PBEsol gives hcp Ni (P63/mmc) (-1.5% biaxial strain in the (0001) plane) a volume of 10 Å³ per atom. Experimentally, unstrained Ni (Fm-3m) has a volume of 10.94 Å³/atom (293 K, diffraction).
PBEsol gives hexagonal TaN (P63/mmc) a volume of 10 Å³ per atom. In experiments on it, the volume is 9.89 Å³/atom (diffraction).
optB88-vdW predicts that orthorhombic SnS2 (Ibam) has a volume of 29 Å³ per atom.
r2SCAN predicts that orthorhombic Cr2Ca2O5 (Pbam) (under biaxial strain of +2% in the (001) plane) (remark: not the ground state) has a volume of 12 Å³ per atom.
SevenNet-l3i5+D3(BJ) (machine-learned potential) gives orthorhombic Li2K2GeSe4 (Fddd) a volume of 26 Å³ per atom.
PET-OMat-S+D3(BJ) (machine-learned potential) predicts that orthorhombic AuAgTe (Cmcm) ([001] axis strained uniaxially by -3%) (remark: doubtful: it relaxed to a cell whose proportions differ from the given one's by over 8%) has a volume of 24 Å³ per atom.
Stillinger-Weber (force field) predicts that monoclinic ordered Cd0.2Zn0.8S0.8Te0.1Se0.1 (Pm) ([100] axis strained uniaxially by +1.5%) has a volume of 22 Å³ per atom.
PET-OMat-S (machine-learned potential) gives orthorhombic Al9Nb2TaTi4 (Pmmm) (under biaxial strain of +3% in the (010) plane) a volume of 17 Å³ per atom.